Computed values

Calculations on KNaBe2N2 [Aea2] with r²SCAN yield a formation energy per atom of -0.7 eV/atom.

With r²SCAN+U, we obtain for Ni3TeO6 [P-31c] a formation energy per atom of -1.2 eV/atom. In experiments on Ni3TeO6 (R3), the formation enthalpy is -1265 kJ/mol (powder, 298 K, transpiration vapour pressure).